{"formula": "Be3ZnSeTe3", "sg": "Pm", "case": "biaxial ε∥ = -1%, (100) plane", "xc": "r²SCAN", "softest optical mode frequency at q = 0 (negative if unstable) [cm⁻¹]": 57.48}
{"formula": "Ir4P4Te3S", "sg": "R3", "case": "biaxial ε∥ = +3%, (0001) plane", "xc": "HISS", "calculated Eg [eV]": 2.00}
{"formula": "Zr2AuAg", "sg": "P4/mmm", "case": "on the lattice of Zr2AuZn", "xc": "r²SCAN", "in-plane ρ0 × λ (⊥ c) [10⁻¹⁶ Ω m²]": 5.646, "(ρλ)_c [10⁻¹⁶ Ω m²]": 8.669}
{"formula": "CoGe (cobalt monogermanide)", "sg": "Pnma", "xc": "r2SCAN+rVV10+SOC", "average volume per atom [A^3/atom]": 12.7}
{"formula": "Rb2Cs2ThO4", "sg": "C2/m", "xc": "mBEEF", "calculated Eg [eV]": 2.21}
{"formula": "Re3N", "sg": "P-6m2", "xc": "r2SCAN-L", "mean density of states in a window of roughly ±0.2 eV centred on EF [states/eV per atom]": 0.449, "average Fermi velocity [10⁵ m/s]": 5.964}
{"formula": "K2AgI2Br", "sg": "Immm", "xc": "r²SCAN", "effective mass of electrons [m0]": 0.34}
{"formula": "TlNbO4", "sg": "P2/c", "xc": "LDA", "calculated Eg [eV]": 2.23}
{"formula": "MnHgS2", "sg": "P3m1", "case": "using the CdHgS2 cell parameters", "xc": "HISS", "maximum site-projected spin moment [μ_B]": 4.619}
{"formula": "RhPd5", "sg": "P4/mmm", "xc": "r²SCAN", "remark": "without LO-TO splitting", "top zone-centre optical mode [cm⁻¹]": 225}
{"formula": "Ag2AlBO4", "sg": "I-4", "xc": "HSE06", "calculated Eg [eV]": 2.47}
{"formula": "Ti4Ni4In2BiSb", "sg": "I-4", "xc": "PBEsol", "average volume per atom [A^3/atom]": 17.1}
{"formula": "Zr2As", "sg": "I4/mmm", "case": "at 4 GPa", "xc": "r²SCAN", "mean density of states in a window of roughly ±0.2 eV centred on EF [states/eV per atom]": 0.547}
{"formula": "Rh3Sn", "sg": "I4/mmm", "xc": "WC", "ΔEf [eV/atom]": -0.27}
{"formula": "silicon-III", "case": "biaxial ε∥ = -3%, (001) plane", "xc": "PET-OMat-S (machine-learned potential)", "remark": "metallic, and in good metals electrons carry most of the heat; the lattice part leaves out scattering by electrons, so may be too high", "Tr(κL)/3 at 300 K [W/m-K]": 19.26, "average lattice thermal conductivity of the isotopically pure crystal at 300 K [W/m-K]": 19.61, "experimental value": "unstrained Si (Ia-3): thermal conductivity 20 W/(m K) (polycrystal, 300 K, measured total)"}
{"formula": "wurtzite ZnS", "sg": "P63mc", "case": "-1.6% uniaxial strain along [11-20]", "xc": "optB88-vdW", "ΔE vs. the undeformed cell [meV/atom]": 1.523, "σ (uniaxial, tension positive) [GPa]": -1.373}